First-principles data

SSc5Se4Si (#12) | r²SCAN | volume: 21.6 Å³ per atom
GeZr (#62) | r²SCAN | lattice constant a: 7.099 Å | lattice constant b: 3.919 Å | lattice constant c: 5.405 Å | density: 7.239 g/cm³ | mean distance to the nearest neighbour: 2.700 Å | shortest distance from Zr to another atom: 2.748 Å
Mg3S2Sn2Te3 (#160) | HSE06 | density: 4.992 g/cm³ | mean distance to the nearest neighbour: 2.853 Å | lattice constant a: 4.117 Å | lattice constant c: 51.48 Å | mean distance from the Mg site to its 6 nearest neighbours: 2.845 Å
S6Se2TiW3 (#166) | PET-OMAD-S (machine-learned potential) (remark: without LO-TO splitting) | highest zone-center phonon frequency: 364 cm⁻¹
CuLaOSe (#129) | r2SCAN+D4 | volume: 17.9 Å³ per atom [experiment: volume = 18.19 Å³/atom (diffraction)]
Ge7S5Se2 (#166) | PBEsol | formation energy: -0.26 eV per atom
Au6Ba2In (#225) | PET-MAD-S 1.6 (machine-learned potential) | formation energy: -0.62 eV per atom
AsB2P3Sb2 (#156) | LDA | volume: 17.2 Å³ per atom
BaCu2Bi4 (Cmmm), -0.8% biaxial strain in the (010) plane | r2SCAN+D3(BJ) | longest distance from Cu to its first shell of neighbours: 2.539 Å | strain normal to the (010) plane: 0.771 %
HfMoNb2 (#71) | MACE-MPA-0 (machine-learned potential) | lowest optical phonon at the zone centre (negative if imaginary): 121.4 cm⁻¹
CCrHf4N4 (#107) | PBEsol | density of states within about 0.2 eV of the Fermi level: 0.294 states/eV per atom | spin polarisation near the Fermi level: 7.38 % | largest spin moment on one atom: 2.673 μB
Ni2AgAl5 (Imm2) | HSE06 | formation energy: -0.21 eV per atom